DFT results

When Ag2MnSiSSe3 in Cm, monoclinic is calculated with GGA-PBEsol, the V/N is 23.0 Å^3/atom. We ran GGA-PBEsol on ordered Ta0.25Nb0.75As0.25P0.75 in Cm, monoclinic (-4.5% (001) biaxial strain) and found that its V/N is 15.1 Å^3/atom. We ran LDA on ordered CdS0.75Te0.25 in Cmmm, orthorhombic and found that its V/N is 20.7 Å^3/atom. We ran PET-OMat-S (machine-learned potential) on BaEr2MnO5 in Immm, orthorhombic and found that its V/N is 14.4 Å^3/atom. When unstrained Fe3Ga (Pm-3m) is measured, the volume is 12.67 Å³/atom (diffraction). When L12 Fe3Ga in Pm-3m, cubic (uniaxial strain ε = -1.5% along [111]) is calculated with PET-OMat-S (machine-learned potential), the V/N is 12.1 Å^3/atom. We ran r2SCAN+D3(BJ) on TaNbWS6 in Cm, monoclinic and found that its V/N is 19.3 Å^3/atom. We ran HISS on TiNb2WCo2 in I4mm, tetragonal and found that its V/N is 14.6 Å^3/atom. When Sn3AsO4F3 in R3, rhombohedral is calculated with r²SCAN, the V/N is 18.2 Å^3/atom.